Calculated properties

formula; symmetry; system; theory; mean atomic volume [Å3/atom]; measured
AgTaO3; R3c; -; MACE-MPA-0 (machine-learned potential); 12.5; volume 12.10 Å³/atom (diffraction)
SnSi3; #156; (0001) biaxial strain, ε = -0.8%; DFT-PBE; 23.6; -
NbP; I41md; -; DFT (LDA); 15.3; -
B2 TiRu; Pm-3m; -; DFT-PBE; 14.6; volume 14.47 Å³/atom (diffraction)
BeTe; #216; -; rSCAN; 22.6; -
FeCoAl2As2; R-3m; +1% biaxial strain in the (11-20) plane; DFT-PBE; 15.2; -
ZnHgOSe; #156; -; MACE-MPA-0 (machine-learned potential); 19.2; -
Ba2BiSbO6; Fm-3m; -; MACE-MPA-0+D3(BJ) (machine-learned potential); 16.1; volume 15.79 Å³/atom (diffraction)
NbTi2Hf2N5; #160; -; DFT-PBE; 10.7; -
ZrSSe; #186; -; PBE+D3(BJ); 22.9; -
La3Si2; P4/mbm; -; r2SCAN+D4; 27.9; -
rhombohedral SnCdO3; -; -; PET-OMAD-S+D3(BJ) (machine-learned potential); 12.8; -